[r²SCAN] B-doped Si (10^18 cm⁻³) grown at 650 °C (remark: an upper limit): base-10 logarithm of the compensating charge per cubic centimeter = 12
[RPBE] tetragonal Ni2 Pb2 Sc1 Zr1 (P4̄m2, no. 115), (001) face: E_ads(C) from RPBE = 2.64 eV
[r²SCAN] CsLiMoO4 (F-43m): crystal density = 3.19 g cm⁻³, decomposition energy ΔEd (compound minus competing phases) = 75 meV atom⁻¹, cohesive energy = 5.00 eV per atom
[vdW-DF3-opt2] rhombohedral Hf1 P2 S6 (R3, no. 146): magnetization M = 0.0 μB per atom
[r²SCAN] cubic As7 Tc3 (Im3̄m, no. 229), (110) face: surface formation energy = 0.9 J/m²
[r²SCAN] trigonal Ac2 O3 (P3̄m1, no. 164), (011̄1) face: ionization potential = 4.6 eV
[r²SCAN] Li4TeO5 (P-1): cell volume per atom = 9 Å3/atom [expt.: volume = 9.12 Å³/atom (diffraction)]
[r²SCAN] tetragonal Al8 Pt3 Ti2 (P4/mmm, no. 123): magnetization M = 0.0 μB per atom